Benchmark for Yb3SiO (Pnma)

Volume
- calculated, r2SCAN+rVV10: 19.71 Å³/atom
- calculated, r²SCAN: 20.05 Å³/atom
- expt.: 21.21 Å³/atom (diffraction)